DFT results

We ran r2SCAN meta-GGA on BiCaBa₂O₆ (space group #148) and found that its d ln M/d ln V is 0.18 and its bulk modulus under hydrostatic loading is 98.7 GPa. When TaVTe3 (space group C2/m) is calculated with r2SCAN+rVV10, the d ln M/d ln V is 2.04 and the bulk modulus under hydrostatic loading is 30.0 GPa. When Th₂CrN₃ (space group #71) is calculated with r2SCAN meta-GGA, the d ln M/d ln V is 0.71 and the bulk modulus under hydrostatic loading is 196 GPa. When MnMoV₄ (space group #123) is calculated with r2SCAN meta-GGA, the d ln M/d ln V is 6.51 and the bulk modulus under hydrostatic loading is 127 GPa. We ran r2SCAN meta-GGA on V3Mo6Cr2 (space group C2/m) and found that its d ln M/d ln V is 4.23 and its bulk modulus under hydrostatic loading is 201 GPa. We ran r2SCAN meta-GGA on In₅RhCe (space group #123) and found that its d ln M/d ln V is 0.65 and its bulk modulus under hydrostatic loading is 73.6 GPa. In the lab, it shows a bulk modulus of 78.4 GPa (tetragonal HoCoGa5 type, powder, 295 K, high-pressure x-ray diffraction). When Rh₂La₅Sb (space group #140) is calculated with r2SCAN meta-GGA, the d ln M/d ln V is 3.18 and the bulk modulus under hydrostatic loading is 52.5 GPa. We ran r2SCAN+U on LaZnFeSnO6 (space group Pc) and found that its d ln M/d ln V is 0.05 and its bulk modulus under hydrostatic loading is 137 GPa.